DFT results

[DFT (LDA)] NiFe (C2/m): density of states within about 0.2 eV of the Fermi level = 0.897 states/eV per atom, mean Fermi velocity = 2.946 10⁵ m/s, spin polarisation near the Fermi level = -61.76 %, largest spin moment on one atom = 2.625 μB [observed: Fe0.5Ni0.5 (alloy, Fm-3m): ordered moment 2.6 μB (for Fe, neutron diffraction and magnetometry)]
[WC] LaAu2Si2 (I4/mmm), on the lattice of LaMn2Si2: density of states within about 0.2 eV of the Fermi level = 0.203 states/eV per atom
[BLYP] Re3Si (Pm-3n): density of states within about 0.2 eV of the Fermi level = 0.974 states/eV per atom
[DFT (PBEsol)] TaNb2N3 (P-6m2), +0.75% biaxial strain in the (0001) plane: density of states within about 0.2 eV of the Fermi level = 0.098 states/eV per atom, energy relative to the unstrained cell = 2.772 meV/atom, mean in-plane stress, positive in tension = 5.742 GPa
[MS2] NiSe (P63mc): density of states within about 0.2 eV of the Fermi level = 0.962 states/eV per atom, mean Fermi velocity = 3.776 10⁵ m/s
[DFT (PBE)] Sr2IrO4 (distrontium iridium tetroxide) (I4/mmm), on the lattice of Sr2HfO4: density of states within about 0.2 eV of the Fermi level = 0.584 states/eV per atom, spin polarisation near the Fermi level = -25.35 %, largest spin moment on one atom = 0.535 μB [observed: unstrained Sr2IrO4 (tetragonal layered perovskite, I41/acd): ordered moment 0.208 μB (single crystal, for Ir, 4 K, single-crystal neutron diffraction)]
[WC] RuPt (P-6m2), -3% biaxial strain in the (11-20) plane: density of states within about 0.2 eV of the Fermi level = 1.273 states/eV per atom, mean Fermi velocity = 3.736 10⁵ m/s
[DFT (PBE)] Ta2VMn (P2/m), +2% biaxial strain in the (001) plane: density of states within about 0.2 eV of the Fermi level = 1.000 states/eV per atom, mean Fermi velocity = 3.645 10⁵ m/s, energy relative to the unstrained cell = 10.30 meV/atom, mean in-plane stress, positive in tension = 5.555 GPa
[DFT (PBEsol)] LaInGa2S6 (P4/mmm): density of states within about 0.2 eV of the Fermi level = 0.719 states/eV per atom
[DFT (r2SCAN)] SnSi3Ge4 (Cm), +0.75% biaxial strain in the (100) plane: density of states within about 0.2 eV of the Fermi level = 0.016 states/eV per atom, energy relative to the unstrained cell = 1.440 meV/atom, mean in-plane stress, positive in tension = 1.327 GPa
[DFT (PBE)] TiSi (Cmmm): density of states within about 0.2 eV of the Fermi level = 0.568 states/eV per atom, mean Fermi velocity = 4.683 10⁵ m/s
[PBEsol+SOC] HfZrCN (R3m): density of states within about 0.2 eV of the Fermi level = 0.236 states/eV per atom, mean Fermi velocity = 8.542 10⁵ m/s